DFT results

## NdCoZn4 (P-6m2)
DFT (r2SCAN) results
atomic volume: 17 Å³/atom

## Al4SiC4 (Pnma)
DFT (r2SCAN) results
atomic volume: 11 Å³/atom
observed: Al4SiC4 (P63mc): volume 11.20 Å³/atom (298 K, diffraction)

## CeNi6Zn6 (Immm)
revTPSS results
atomic volume: 13 Å³/atom

## Y2RuGe2 (C2/m)
DFT (r2SCAN) results
atomic volume: 21 Å³/atom

## V2Ru3In (P-3m1)
DFT (r2SCAN) results
atomic volume: 14 Å³/atom

## CdZnTeSe (R3m)
r²SCAN+rVV10 results
atomic volume: 28 Å³/atom

## Mg2ZnAs2 (P3m1)
DFT (r2SCAN) results
atomic volume: 20 Å³/atom

## ZrMn6Ga2Sn4 (P6/mmm)
DFT (r2SCAN) results
atomic volume: 18 Å³/atom

## Ba3Sc2F12 (P4/mbm)
DFT (r2SCAN) results
atomic volume: 15 Å³/atom

## MgAl2O4 (Cmcm)
DFT (r2SCAN) results
atomic volume: 9 Å³/atom
observed: MgAl2O4 (Fd-3m): volume 9.87 Å³/atom (diffraction)

## Bi2S6O21 (P-1)
DFT (r2SCAN) results
atomic volume: 14 Å³/atom

## Hf4NbC5 (R-3m)
DFT (r2SCAN) results
atomic volume: 12 Å³/atom